Computed values

At the PBEsol level, Ni3Cd4 (space group R-3m) shows a calculated band gap of 0.00 eV.
At the r²SCAN+D3(BJ) level, SbB2NAs2 (space group Imm2) (at 1 GPa) shows a density of states within about 0.2 eV of the Fermi level of 0.218 states/eV per atom.
According to r²SCAN+D3(BJ), NS2 (space group P42nm) (at 4 GPa) has a lattice constant a of 10.63 Å, a lattice constant c of 3.498 Å, a density of 2.625 g/cm³, a mean distance to the nearest neighbour of 1.668 Å, a shortest distance from N to its first shell of neighbours of 1.556 Å and a longest distance from N to its first shell of neighbours of 1.642 Å. Measurements on NS2 (P42nm) at ambient pressure find a = 11.25, c = 3.836 Å (single crystal, 278 K, X-ray diffraction). Measurements on NS2 (phase not stated) at ambient pressure find a density of 2.21 g/cm³.
At the r²SCAN+SOC level, C12H11Cl3CoN6 (space group P-1) shows a magnetic moment of 0.09 μB per atom.
According to HSE06, Rb4HClBr2 (space group P2/m) (remark: doubtful: it includes the strain energy of another functional's geometry) has a formation energy of -1.50 eV per atom.
According to PBEsol, layered LiNiO2 (at 2 GPa) has a magnetic moment of 0.25 μB per atom.
According to r2SCAN, LaAlTiO5 (space group C2/c) has an onset of strong absorption (10 per μm) of 4.822 eV, a reflectance at 589 nm of 12.56 %, a refractive index at 589 nm of 2.098, an extinction coefficient at 589 nm of 0.000, a refractive index at 193 nm of 2.484 and an extinction coefficient at 193 nm of 0.930.
According to TPSS, In6WO12 (space group R-3) (+1.2% uniaxial deformation along [0001]) has a calculated band gap of 1.98 eV.
At the r2SCAN level, Sb (space group Fm-3m) shows a density of states within about 0.2 eV of the Fermi level of 0.685 states/eV per atom and a mean Fermi velocity of 14.19 10⁵ m/s.
At the M08-HX level, post-aragonite BaCO3 shows a calculated band gap of 9.48 eV.
At the PBEsol level, Ti4CrMoCo2 (space group P4/mmm) shows a density of states within about 0.2 eV of the Fermi level of 0.958 states/eV per atom, a spin polarisation near the Fermi level of -1.13 %, a shear modulus (Hill average) of 64.36 GPa, a Young's modulus (Hill average) of 173.0 GPa, an elastic constant C11 of 280.9 GPa and an elastic constant C12 of 155.0 GPa.
According to PBEsol, NbMn8Fe3 (space group P3m1) (remark: doubtful) has a bulk modulus of 225 GPa.
At the LC-ωPBE level, GaNbO4 (space group P1) (P1 order with 65% unlike pairs) (remark: doubtful: it includes the strain energy of another functional's geometry) shows an energy relative to the C2/m order of 55.76 meV/atom.
According to r2SCAN, Ni5Cu4Sn2Sb (space group P3m1) has a density of states within about 0.4 eV of the Fermi level of 0.535 states/eV per atom.
According to HSE06, La3Au3Sb4 (space group I-43d) has a calculated smallest direct gap of 1.022 eV. Measurements on it find a smallest direct gap of 0.7 eV (polycrystal, optical reflectivity).
According to r2SCAN, YAu2SnAl (space group P4/nmm) has a refractive index at 589 nm of 2.997 and an extinction coefficient at 193 nm of 1.902.